Calculated properties

We ran PBE on Bi4Co3Lu3 (space group I-43d) and found that its largest single-site spin moment (m_max) is 0.590 μ_B.
When Cr3V2Sr5O14 (space group P1) is calculated with r²SCAN, the largest single-site spin moment (m_max) is 2.740 μ_B.
When VNbZn2O7 (space group Ima2) is calculated with r²SCAN, the largest single-site spin moment (m_max) is 0.000 μ_B.
We ran PBE+U on orthorhombic CoYO3 and found that its largest single-site spin moment (m_max) is 0.000 μ_B.
We ran LAK on an ultrathin sheet of BiMnSbSe4 and found that its largest single-site spin moment (m_max) is 4.374 μ_B.
When NiMnCs2I6 (space group P-3m1) (uniaxial strain ε = -3.6% along [1-100]) is calculated with PBE, the largest single-site spin moment (m_max) is 4.299 μ_B, the energy relative to the unstrained structure is 2.718 meV/atom and the uniaxial tensile stress (negative in compression) is -0.589 GPa.
We ran PBE+U on CrCa3SrO6 (space group C2/c) and found that its largest single-site spin moment (m_max) is 2.060 μ_B.
When unstrained V2Mn2O7 (alpha, triclinic, P-1) is measured, the ordered moment is 5.19 μB (single crystal, for Mn, 4 K, single-crystal neutron diffraction refinement). When thortveitite-type V2Mn2O7 (uniaxial strain ε = -1.5% along [100]) is calculated with PBE, the largest single-site spin moment (m_max) is 4.211 μ_B, the energy relative to the unstrained structure is 0.843 meV/atom and the uniaxial tensile stress (negative in compression) is -1.333 GPa.
When Cr3V2Ba5O14 (space group P3m1) is calculated with PBE+U, the largest single-site spin moment (m_max) is 2.870 μ_B.
When MnAgF3 (space group Pm-3m) is calculated with r²SCAN (remark: not the ground state), the largest single-site spin moment (m_max) is 4.500 μ_B.
We ran PBE on NbTiVO6 (space group Cm) (-1.5% biaxial strain parallel to (001)) and found that its largest single-site spin moment (m_max) is 1.606 μ_B, its energy relative to the unstrained structure is 4.776 meV/atom and its mean biaxial stress (tension positive) is -4.063 GPa.
We ran PBE+U on VCrBa2O6 (space group Fm-3m) and found that its largest single-site spin moment (m_max) is 2.850 μ_B.
When ordered Sr0.5Ca0.5V2O4 (space group Imm2) is calculated with r²SCAN, the largest single-site spin moment (m_max) is 1.850 μ_B.
When ZnCr2O4 (space group Fd-3m) (+1.2% biaxial strain in the (001) plane) is calculated with r2SCANh (remark: not the ground state), the largest single-site spin moment (m_max) is 2.461 μ_B.
We ran PBE on CoFe3LaB (space group P6/mmm) and found that its largest single-site spin moment (m_max) is 1.950 μ_B.
When Tl3BiV2O8 (space group P-3m1) is calculated with r²SCAN, the largest single-site spin moment (m_max) is 0.000 μ_B.